Computed values

1. LaYO₃ (space group P6̄m2, No. 187): MACE-MPA-0+D3(BJ) (machine-learned potential) volume 20.7 Å³ per atom
2. Zr₂Ir₂FeCo (space group C2/m, No. 12): DFT-r2SCAN volume 15.7 Å³ per atom
3. MgZr₃ (space group Fmmm, No. 69): DFT-r2SCAN volume 22.5 Å³ per atom
4. ZrPd2Ag (space group P4/mmm): DFT-PBEsol volume 16.7 Å³ per atom
5. Hf2RuRh (space group Fm-3m): DFT-r2SCAN volume 17.0 Å³ per atom
6. MnFe₄ (space group Fmmm, No. 69): SevenNet-0 (machine-learned potential) volume 11.3 Å³ per atom
7. Nb₄Fe₂NiPtSn₄ (space group I4̄, No. 82): r2SCAN+rVV10 volume 18.1 Å³ per atom
8. Y3FeAl3Sn2 (space group P-62m): DFT-r2SCAN volume 21.5 Å³ per atom
9. La₂Sb (space group I4/mmm, No. 139): DFT-PBEsol volume 31.4 Å³ per atom [measured: volume = 32.32 Å³/atom (diffraction)]
10. NbMoIr₃Co₃ (space group Amm2, No. 38): PET-OMat-S (machine-learned potential) volume 13.6 Å³ per atom
11. Na₂AgCl₃ (space group Fmmm, No. 69): DFT-PBEsol volume 21.2 Å³ per atom
12. MgAuInTe₃ (space group P1, No. 1): DFT-HSE06 volume 33.4 Å³ per atom
13. MgHgZn₂Te₄ (space group Fmm2, No. 42): SG4 volume 30.7 Å³ per atom
14. Sc₅Sb₂As₂S (space group Imm2, No. 44): MACE-MPA-0 (machine-learned potential) volume 22.1 Å³ per atom
15. SmRh₂Si₂ (space group Fmmm, No. 69): DFT-r2SCAN volume 17.0 Å³ per atom
16. Zn₂In₂S₅ (space group R3m, No. 160): r2SCAN+D3(BJ) volume 21.7 Å³ per atom [measured: volume = 22.00 Å³/atom (diffraction)]